DFT results

ZrV2S4Te2 [P-3m1] by r²SCAN+rVV10 → volume 23 Å³ per atom
W2Ca3N6 [I4/mmm], +2% isotropic strain within the (001) plane by r²SCAN → volume 14 Å³ per atom
PbPd7P2 [I4/mmm], +1.2% isotropic strain within the (001) plane by PET-OMat-S (machine-learned potential) → volume 16 Å³ per atom
SiO2 [Cc], +1.5% biaxial strain in the (001) plane by Tersoff (force field) → volume 16 Å³ per atom; vs experiment: unstrained SiO2 (Cc): volume = 14.74 Å³/atom (diffraction)
BaGeV2O8 [P-3m1] by r²SCAN → volume 15 Å³ per atom
Ga3BP4 [I-42m], I-42m-type ordering by PBEsol → volume 18 Å³ per atom
SnCo4Fe8Ge3 [P-43m] by HSE06 → volume 13 Å³ per atom
VBaBr6 [R-3] by PBEsol → volume 28 Å³ per atom